pyrochlore Nd2O7Zr2
functional: RPBE
remark: 4f levels left out
calculated Eg: 3.66 eV

K2O4W (space group C2/m, monoclinic)
functional: PBE0
calculated Eg: 6.89 eV

B1 CaTe, after r2SCAN+rVV10 structural relaxation
functional: QSGW with the vertex
calculated Eg: 3.11 eV
measured: optical gap = 4.1 eV

orthorhombic ZnSb (space group Pbca)
functional: B3LYP
calculated Eg: 0.82 eV
measured: band gap = 0.5 eV (orthorhombic, indirect)